Computed values

formula	symmetry	case	theory	remark	result	measured
Ta₃V₃Rh₂ (101̄0) surface	R32, rhombohedral	d_slab = 8.0 Å	r²SCAN	-	density of states within about 0.2 eV of the Fermi level 1.116 states/eV per atom	-
BaSr₃Zn₂	P4mm, tetragonal	-	HSE	doubtful: it includes the strain energy of another functional's geometry	energy of formation -0.1 eV per atom	-
LaAl₂Ge₂	-	(112̄0) slab, roughly 8 Å in thickness, outermost La sites occupied by Sr	GGA-PBEsol	-	density of states within about 0.2 eV of the Fermi level 0.494 states/eV per atom	-
Mo₂S₃Se	P6̄m2, hexagonal	neutral Mo interstitial (Moᵢ), supercell of 36 atoms	HSE	-	calculated widest gap near the Fermi level 0.348 eV; calculated gap between filled and empty levels 0.000 eV	Mo2S3Se (alloy, P63/mmc): optical gap = 1.79 eV (1 layer, photoluminescence)